With r2SCAN meta-GGA, we obtain for thortveitite (scandium disilicate) (C2/m) (+0.5% [001] uniaxial strain) (remark: without LO-TO splitting) a highest zone-center phonon of 1158 cm-1.

With r2SCAN meta-GGA, we obtain for In₂AlGaP₂Sb₂ (Cm) (-2.4% isotropic strain within the (010) plane) (remark: without LO-TO splitting) a highest zone-center phonon of 370 cm-1.

With PET-OMat-S (machine-learned potential), we obtain for MnV2O4 (Fd-3m) (on the lattice of ZnV2O4) (remark: without LO-TO splitting) a highest zone-center phonon of 672 cm-1.

With PET-OMat-S (machine-learned potential), we obtain for CuNiO₂ (C2/m) (+0.5% isotropic strain within the (001) plane) (remark: without LO-TO splitting) a highest zone-center phonon of 534 cm-1.

Calculations on Gd₃RhZn₂ (P4/mmm) with PET-OMat-S (machine-learned potential) (remark: without LO-TO splitting) yield a highest zone-center phonon of 127 cm-1.

With DFT (PBEsol), we obtain for indium vanadate (Cmcm) (+2.25% shear, axes [010] and [001]) (remark: without LO-TO splitting) a highest zone-center phonon of 929 cm-1. In experiments on unstrained InVO4 (Cmcm), the highest zone-centre phonon is 918 cm⁻¹ (Raman).

With DFT (PBEsol), we obtain for Sc₃Y₂GaN₆ (P3m1) (constrained to the Sc₃In₂GaN₆ lattice) (remark: without LO-TO splitting) a highest zone-center phonon of 694 cm-1.

With r2SCAN meta-GGA, we obtain for PdNiGe (P4/nmm) (-0.75% isotropic strain within the (110) plane) (remark: without LO-TO splitting) a highest zone-center phonon of 301 cm-1.

Calculations on Ti (P6/mmm) (+2.4% uniaxial strain along [1-100], other dimensions held) with PET-MAD-S 1.6 (machine-learned potential) (remark: without LO-TO splitting) yield a highest zone-center phonon of 215 cm-1.

With HSE06 hybrid DFT, we obtain for scandium monotelluride (P6₃/mmc) (pressurized to 3 GPa) (remark: without LO-TO splitting) a highest zone-center phonon of 243 cm-1.

With PBEsol0+SOC, we obtain for BaSrS2O8 (R-3) (at 10 GPa) (remark: without LO-TO splitting) a highest zone-center phonon of 1233 cm-1.

With rVV10, we obtain for In2Ga2S3Se (R3m) (+2% biaxial strain in the (0001) plane, other dimensions held) (remark: without LO-TO splitting) a highest zone-center phonon of 286 cm-1.

Calculations on Rb₂TiCl₄Br₂ (I4/mmm) (+0.8% isotropic strain within the (001) plane) with HSE06 hybrid DFT (remark: without LO-TO splitting) yield a highest zone-center phonon of 336 cm-1.

Calculations on Ru (Pm-3n) with r2SCAN meta-GGA (remark: without LO-TO splitting) yield a highest zone-center phonon of 324 cm-1.

With PET-OMat-S (machine-learned potential), we obtain for Cu3Au-type MnNi₃ (-2% [110] uniaxial strain) (remark: without LO-TO splitting) a highest zone-center phonon of 297 cm-1.

With r2SCAN+D3(BJ), we obtain for ordered Ge₀.₅Si₀.₅C (P6̄m2) (-0.5% [112̄0] uniaxial strain) (remark: without LO-TO splitting) a highest zone-center phonon of 946 cm-1.

Calculations on CaMg₆In₂ (P4/mmm) with r2SCAN meta-GGA (remark: without LO-TO splitting) yield a highest zone-center phonon of 254 cm-1.

Calculations on CaCu₂SiS₄ (I4̄2m) (+0.8% [100] uniaxial strain) with DFT-LDA (remark: without LO-TO splitting) yield a highest zone-center phonon of 524 cm-1.

With PET-OMAD-S (machine-learned potential), we obtain for YGa₂Ge₂ (I4/mmm) (remark: without LO-TO splitting) a highest zone-center phonon of 231 cm-1.

Calculations on L12 Fe₃Ga (Pm3̄m) with DFT (PBEsol) (remark: without LO-TO splitting) yield a highest zone-center phonon of 301 cm-1.

With rVV10, we obtain for HfTiSe₂Te₂ (P3̄m1) (+1.5% [112̄0] uniaxial strain) (remark: without LO-TO splitting) a highest zone-center phonon of 248 cm-1.

With DFT (PBEsol), we obtain for trisodium vanadate (I4̄2m) (remark: without LO-TO splitting) a highest zone-center phonon of 822 cm-1.

With HSE06 hybrid DFT, we obtain for HgBe₄SSe₄ (R3m) (remark: without LO-TO splitting) a highest zone-center phonon of 624 cm-1.

With MACE-MPA-0 (machine-learned potential), we obtain for LuNbAl₄ (F4̄3m) (remark: without LO-TO splitting) a highest zone-center phonon of 448 cm-1.

With PET-OMAD-S (machine-learned potential), we obtain for ordered In₀.₅Ga₀.₅S (I4/mcm) (remark: without LO-TO splitting) a highest zone-center phonon of 384 cm-1.

With r2SCAN meta-GGA, we obtain for Hf2V3Pt (R-3m) (+1.5% uniaxial strain along [0001]) (remark: without LO-TO splitting) a highest zone-center phonon of 321 cm-1.

Calculations on NiPd2In3 (P-3m1) (on the lattice of Pd2PtIn3) with HSE06 hybrid DFT (remark: without LO-TO splitting) yield a highest zone-center phonon of 152 cm-1.

Calculations on SrLu₂S₂H₄ (I4/mmm) with r2SCAN meta-GGA (remark: without LO-TO splitting) yield a highest zone-center phonon of 1136 cm-1.

Calculations on NaLiSe (F4̄3m) with DFT (PBEsol) (remark: without LO-TO splitting) yield a highest zone-center phonon of 258 cm-1.

Calculations on platinum silicide (Pm3̄m) with PET-MAD-S 1.6 (machine-learned potential) (remark: without LO-TO splitting) yield a highest zone-center phonon of 116 cm-1.

With PET-OMAD-S (machine-learned potential), we obtain for B2 PdCu (Pm3̄m) (pressurized to 4 GPa) (remark: without LO-TO splitting) a highest zone-center phonon of 232 cm-1.

Calculations on gallium monofluoride (Imma) with DFT-LDA (remark: without LO-TO splitting) yield a highest zone-center phonon of 367 cm-1.